DFT results

According to rSCAN, VPd2Pt (P4/mmm) (remark: doubtful: it includes the strain energy of another functional's geometry) has a heat of formation of -0.4 eV/atom.
According to GGA-PBEsol, Mn2FePt9 (No. 164) has a density of 18.37 g/cm3, a mean NN distance of 2.728 Å, an a-axis length of 5.468 Å, a c lattice constant of 6.708 Å and a mean distance between the iron site and the 12 closest atoms of 2.731 Å.
At the GGA-PBEsol level, m-hafnium(IV) oxide (-2.4% uniaxial strain along [100]) shows a mean atomic volume of 11 Å³ per atom. As measured, unstrained HfO2 (P21/c) has a volume of 11.53 Å³/atom (diffraction).
At the GGA-PBEsol level, CsSnH (No. 11) shows a direction-averaged hole mass m_h (harmonic mean) of 1.230 m_0, a G_VRH of 5.90 GPa, a polycrystalline Young's modulus (Hill) of 15.25 GPa, a ν (Hill average) of 0.292 and an aggregate compressional wave velocity V_P of 2.150 km/s.
At the HSE level, KLi2F3 (No. 71) shows a calculated E_g of 9.4 eV.
According to rev-vdW-DF2, WMo2Pt (No. 123) has a heat of formation of -0.1 eV/atom.
According to HSE, SrCu2Sn2 (C2/m) (+2% uniaxial strain along [001]) (remark: without LO-TO splitting) has a highest Γ-point phonon frequency of 188 cm⁻¹.
According to r²SCAN, ZnGa3Si4 (No. 44) has an average DOS within approximately ±0.2 eV of the Fermi level of 0.369 states/eV per atom.
At the HISS+SOC level, tetragonal perovskite barium metatitanate (-0.8% biaxial strain in the (110) plane) shows a calculated minimum direct band gap of 4.368 eV. In experiments on unstrained BaTiO3 (tetragonal, P4mm), the smallest direct gap is 3.05 eV (single crystal, 298 K, from k^2 extrapolation, optical absorption edge).
At the GGA-PBEsol level, Mo2SiP (No. 99) shows a mean atomic volume of 14 Å³ per atom.
According to r²SCAN, Cs4Sr4AsPBi2 (No. 107) has a softest optical mode frequency at q = 0 (negative if unstable) of 19.77 cm⁻¹.
At the PET-MAD-S 1.6+D3(BJ) (machine-learned potential) level, ZnHg3Se4 (I-42m) shows a single-crystal elastic constant C44 of 23.06 GPa, a ν (Hill average) of 0.363, an aggregate compressional wave velocity V_P of 3.142 km/s, a transverse elastic wave velocity in the polycrystal of 1.458 km/s and a θ_D from the mean sound velocity of 162.4 K.
At the r²SCAN level, Ga4C2SSe (I-4) (remark: doubtful: two programs disagree under PBEsol) shows a ν (Hill average) of 0.244.
According to r²SCAN, CuAl7 (No. 47) has a density of 3.423 g/cm3, a mean NN distance of 2.725 Å, an a-axis length of 2.818 Å, a lattice parameter b of 3.884 Å, a c lattice constant of 11.19 Å and a mean distance between the copper site and the 12 closest atoms of 2.746 Å.
At the MS-PBEl level, Sr2AuO4 (No. 139) shows a mean atomic volume of 15 Å³ per atom.
According to optB86b-vdW, HfZrSn2Se4Te4 (No. 12) (remark: doubtful: it includes the strain energy of another functional's geometry) has a heat of formation of -0.6 eV/atom.